rocksalt barium sulfide by PBEsol+D3(BJ) => volume 31 Å³/atom; vs measured: volume 32.58 Å³/atom (diffraction)
orthorhombic B4IrMn (space group Pmm2, no. 25) by PBE => formation energy -0.3 eV/atom
cubic Li3NaS2 (space group Fd-3m, no. 227), neutral interstitial O atom (O_i), 24-atom cell, from the pure elements by optB88-vdW (remark: doubtful: it includes the strain energy of another functional's geometry) => formation energy -0.2 eV
(001) rocksalt rubidium chloride surface, 10.0 Å film by LDA => electron affinity 1.7 eV; vs measured: RbCl (Fm-3m): electron affinity 0.5 eV (film, photoelectric yield with synchrotron radiation)
tetragonal Ga4InN5 (space group I-4, no. 82), N-site P (P_N) (next to 4 Ga), 1 in 15 by PBEsol (remark: doubtful: the cell isn't fully relaxed) => substitution energy 1.6 eV
monoclinic HfS2SnTe2 (space group Pm, no. 6) by PBE+D3(BJ) => density of states within about 0.2 eV of the Fermi level 0.277 states/eV per atom
(11-20) rhombohedral As4In5P surface (space group R3m, no. 160), 8.7 Å film by PBE => surface energy 0.5 J/m2
orthorhombic MoSi6W2 (space group C222, no. 21), neutral missing Si atom (V_Si) (next to 1 Mo, 5 Si and 4 W), 36-atom cell, from the pure elements by PBEsol => formation energy 1.4 eV
InAl2P2As (space group Imm2) by r2SCAN+D3(BJ) => computed smallest direct gap 1.535 eV
trigonal In2PSb (space group P3m1, no. 156) by PBE => lattice constant a 4.436 Å, lattice constant c 7.323 Å, density 5.088 g/cm³, mean distance to the nearest neighbour 2.659 Å, shortest distance between two atoms 2.586 Å
hexagonal MoSeTe (space group P-6m2, no. 187), Mo-site vanadium (next to 6 Se), 1 in 8 by rev-vdW-DF2 => substitution energy -0.1 eV
(100) tetragonal Cd2S2SeZn surface (space group I-4m2, no. 119), 8.1 Å film by r2SCAN+D3(BJ) => electron affinity 4.0 eV
trigonal Ga2In2Se3Te (space group P3m1, no. 156), In-site Mn (Mn_In) (site 1 of 2), 1 in 8 by PW91 (remark: doubtful) => net spin moment of the cell 4.035 μB
cubic BaCaO6Ru2 (space group Fm-3m, no. 225) by HSE06 => largest spin moment on one atom 1.269 μB
trigonal Al3As6Ga5InSb3 (space group P31m, no. 157) by PBE+D3(BJ) (remark: doubtful: it includes the strain energy of another functional's geometry) => formation energy -0.2 eV/atom
tetragonal PtRhW6 (space group P4/mmm, no. 123) by PBE => density of states within about 0.4 eV of the Fermi level 0.839 states/eV per atom